Computed values

Q: What does r2SCAN+rVV10 give for Ge2TeSe4S2 (space group C2)?
A: The lattice constant a is 6.305 Å, the b-axis length is 11.01 Å, the c-axis lattice parameter is 6.221 Å, the theoretical density is 5.023 g/cm^3, the mean nearest-neighbour distance is 2.511 Å and the cell angle beta (conventional cell) is 92.11 °.

Task: estimate the evGW0@r2SCAN result for RhBr3 (space group C2/m).
Answer: calculated E_g^dir 2.821 eV

Task: estimate the SOGGA result for MoSi2-type AlAu2 (ε_biax = -0.5% in the (001) plane).
Answer: electronic density of states near the Fermi level (within about 0.2 eV) 0.234 states/eV per atom, Fermi-surface average of v_F 11.52 10⁵ m/s, strain energy 0.448 meV per atom and ⟨σ_∥⟩ (tension positive) -0.858 GPa

Task: estimate the EV93 result for LiNbO3-type SnZnO3 (ε_biax = +1% in the (11-20) plane).
Answer: direction-averaged optical dielectric constant 4.456 and directionally averaged long-wavelength refractive index 2.111

Task: estimate the r²SCAN result for KCsSe (space group P4/nmm).
Answer: wavenumber of the lowest-lying optical phonon at the Brillouin zone centre (negative if imaginary) 41.23 1/cm, mean κ_lat (T = 300 K) 0.731 W/(m·K), in-plane (⊥ c) lattice thermal conductivity at 300 K 0.768 W/(m·K), c-axis lattice thermal conductivity at 300 K 0.657 W/(m·K) and orientation-averaged phonon thermal conductivity at 300 K for isotopically pure material 0.734 W/(m·K)

Q: What does r²SCAN give for Mg2CaH6 (space group P4/mmm) (ε_biax = +0.8% in the (110) plane)?
A: The strain perpendicular to the (110) plane is -0.414 %.

Q: What does LAK give for AgPd3Zr2 (space group P4mm)?
A: The average volume per atom is 19 Å3/atom.

Q: What does AM05 give for MnCr3Hf2 (space group R-3m)?
A: The enthalpy of formation is -0.2 eV/atom.

Q: What does BLYP give for Li2O (space group Fm-3m) (remark: without LO-TO splitting)?
A: The highest Γ-point phonon frequency is 512 1/cm.
In experiments on it, the highest zone-centre phonon is 520 cm⁻¹ (antifluorite, powder, Raman spectroscopy).

Task: estimate the HISS result for CuTa2 (space group P21/m).
Answer: wavenumber of the lowest-lying optical phonon at the Brillouin zone centre (negative if imaginary) 69.34 1/cm

Task: estimate the PBEsol+D3(BJ) result for AuRb2F5 (space group P4/mmm) (in the Rb2CuF5 lattice).
Answer: electronic density of states near the Fermi level (within about 0.2 eV) 0.610 states/eV per atom

Task: estimate the SCAN+rVV10 result for CdFeBa2 (space group R3m) (remark: doubtful: it includes the strain energy of another functional's geometry).
Answer: enthalpy of formation 0.2 eV/atom

Task: estimate the SevenNet-l3i5 (machine-learned potential) result for ordered Mg0.8Zn0.2Se (space group I4/m).
Answer: average volume per atom 21 Å3/atom

Task: estimate the PBEsol result for CuTiHf (space group I4mm).
Answer: enthalpy of formation -0.1 eV/atom

Task: estimate the GW (G₀W₀@HSE06) result for ordered Ge0.625Si0.375 (space group P-43m).
Answer: calculated E_g^dir 1.146 eV

Q: What does HSE06 give for In2Sr3As4 (space group C2/m)?
A: The average volume per atom is 31 Å3/atom.

Task: estimate the HSE06 result for AlNi2Mg (space group P4/mmm).
Answer: enthalpy of formation -0.5 eV/atom

Task: estimate the PET-MAD-S 1.6 (machine-learned potential) result for SnY4La2SiC2 (space group I4/mmm) (remark: doubtful: the cell and its end members may not have kept one structure).
Answer: mixing enthalpy with respect to Fm-3m Y6SnSiC2 and Fm-3m La6SnSiC2 23.30 meV per atom

Q: What does PBEsol give for RbLiHfF6 (space group P312)?
A: The bulk modulus B is 25 GPa.

Task: estimate the optB88-vdW result for Na4AuBr2Cl (space group P2/m).
Answer: average volume per atom 26 Å3/atom

Task: estimate the PBEsol result for Ga3AlSeTe2S3 (space group Cm).
Answer: calculated bandgap energy 0.0 eV

Task: estimate the r2SCAN+rVV10 result for Ti2ZrHfS8 (space group P3m1).
Answer: lattice constant a 3.542 Å, c-axis lattice parameter 23.17 Å, theoretical density 4.103 g/cm^3 and mean nearest-neighbour distance 2.491 Å

Q: What does r²SCAN give for fluorite-type In2Pt (shear strain of +4.5% between the [110] and [001] directions) (remark: without LO-TO splitting)?
A: The highest Γ-point phonon frequency is 142 1/cm.

Q: What does r²SCAN give for ordered In0.4Al0.6Sb (space group I-4m2)?
A: The theoretical density is 4.820 g/cm^3, the mean nearest-neighbour distance is 2.715 Å, the lattice constant a is 4.480 Å, the c-axis lattice parameter is 31.56 Å and the ⟨d⟩ from the Sb site to its 4 NNs is 2.741 Å.

Task: estimate the revPBE0 result for BiAuO2 (space group C2/m).
Answer: calculated bandgap energy 2.8 eV

Q: What does HISS give for RhAu (space group P-6m2)?
A: The electronic density of states near the Fermi level (within about 0.2 eV) is 0.306 states/eV per atom, the electron spin polarization in an energy window around E_F is -37.05 % and the maximum site-projected spin moment is 1.507 μ_B.

Q: What does HSE06 give for Zn7BeS5Se3 (space group P3m1)?
A: The calculated E_g^dir is 2.821 eV.

Task: estimate the r²SCAN result for Li4BaP2 (space group R-3m) (on the lattice of Li4BaAs2).
Answer: mean nearest-neighbour distance 2.710 Å and ⟨d⟩ from the P site to its 7 NNs 2.694 Å

Task: estimate the HSE06 result for Lu2TaNbSe8 (space group C2).
Answer: calculated bandgap energy 0.4 eV

Q: What does SevenNet-0 (machine-learned potential) give for PtNiF6 (space group R-3) (remark: without LO-TO splitting)?
A: The highest Γ-point phonon frequency is 580 1/cm.

Task: estimate the TASK result for PNS (space group I212121).
Answer: calculated E_g^dir 3.689 eV

Task: estimate the PET-MAD-S 1.6 (machine-learned potential) result for Pt6Ag2B (space group Fm-3m).
Answer: enthalpy of formation -0.2 eV/atom